[PET-MAD-S 1.6 (machine-learned potential)] Sc2AgF8 in C2/m: formation energy per atom = -3.38 eV atom⁻¹
[PBEsol] karelianite (V₂O₃) (remark: doubtful): volume per atom = 9.4 A^3/atom; vs experiment: volume 9.91 Å³/atom (diffraction)
[MN12-L] LaTeF in P6₃/mmc: calculated VBM–CBM gap = 1.22 eV
[HSE06] SrCaMgBiSb in Cmc2₁: calculated VBM–CBM gap = 0.82 eV
[rVV10] ZnSe₂C₂O₆F₆ in R3̄: formation energy per atom = -1.13 eV atom⁻¹
[r2SCAN] Nb₂CSb MAX phase: DOS within ~0.2 eV of EF = 0.529 states/eV per atom
[PBEsol] BaZrP₂ in R3̄m: softest optical mode frequency at q = 0 (negative if unstable) = 102.5 cm-1
[PET-OMat-S (machine-learned potential)] Ga₃AlPSb₃ in Cm, -1% equibiaxial strain in (010): softest optical mode frequency at q = 0 (negative if unstable) = 43.94 cm-1
[OFR2] SnGeSi₆ in R3: calculated VBM–CBM gap = 0.00 eV
[HSE06+D3] H in Pa3̄, P = 4 GPa: softest optical mode frequency at q = 0 (negative if unstable) = 145.2 cm-1
[CAM-B3LYP] CaF2 in Fm-3m: calculated minimum vertical band gap = 12.90 eV; vs experiment: smallest direct gap 12.1 eV (far-UV reflectance)
[HSE06] Ti₄CAs₂N in P3̄m1 (remark: doubtful: it includes the strain energy of another functional's geometry): formation energy per atom = -1.22 eV atom⁻¹
[PBEsol] SiN2 in Pa-3: volume per atom = 7.3 A^3/atom
[PET-OMAD-S (machine-learned potential)] AgAl₇ in Pmmm (remark: without LO-TO splitting): highest optical phonon frequency at Γ = 303 cm-1
[HSE06] RuAsSe in P2₁/c, same cell size and shape as FeAsSe: softest optical mode frequency at q = 0 (negative if unstable) = 128.7 cm-1
[r2SCAN] TiIr₂Zn in P4/mmm: DOS within ~0.2 eV of EF = 0.129 states/eV per atom, isotropically averaged Drude plasma energy = 2.802 eV, ab-plane unscreened plasma frequency = 2.468 eV, free-carrier plasma energy in the c direction = 3.372 eV, bulk resistivity × MFP, directional mean = 40.68 10⁻¹⁶ Ω m², product of resistivity and electron mean free path in the ab plane = 50.86 10⁻¹⁶ Ω m²
[r2SCAN] BaAg₂Br₈ in I422, +2% [110] uniaxial strain, lateral dimensions fixed (remark: doubtful: it relaxed to a cell whose proportions differ from the given one's by over 8%): softest optical mode frequency at q = 0 (negative if unstable) = 29.89 cm-1
[r2SCAN] NbGa in Cmmm: volume per atom = 16.5 A^3/atom
[HSE06] TaMoN₂ in Pmma: calculated VBM–CBM gap = 0.00 eV
[r2SCAN] Cs3Li2I5 in Imm2: lattice parameter along the a axis = 4.707 angstrom, b-axis lattice constant = 27.37 angstrom, unit-cell edge length c = 6.635 angstrom, density ρ = 4.069 g/cc, average nearest-neighbor distance ⟨dNN⟩ = 3.237 angstrom
[PET-OMAD-S+D3(BJ) (machine-learned potential)] Al5P4As in I-4m2: shear modulus (VRH average) = 40.89 GPa, polycrystalline Young's modulus (Hill) = 105.6 GPa, elastic stiffness coefficient c11 = 147.5 GPa, elastic stiffness coefficient c12 = 38.81 GPa, elastic stiffness coefficient c13 = 66.16 GPa, elastic stiffness coefficient c33 = 119.8 GPa
[SOGGA11] Y₄Si₃GeO₁₄ in Pm: calculated VBM–CBM gap = 5.82 eV
[r2SCAN] BaW₂S₆ in C2/m: orientationally averaged effective hole mass (harmonic average) = 0.659 mₑ
[HSE06] La₄Cu₃Zn in P4/mmm, P = 8 GPa: softest optical mode frequency at q = 0 (negative if unstable) = 44.03 cm-1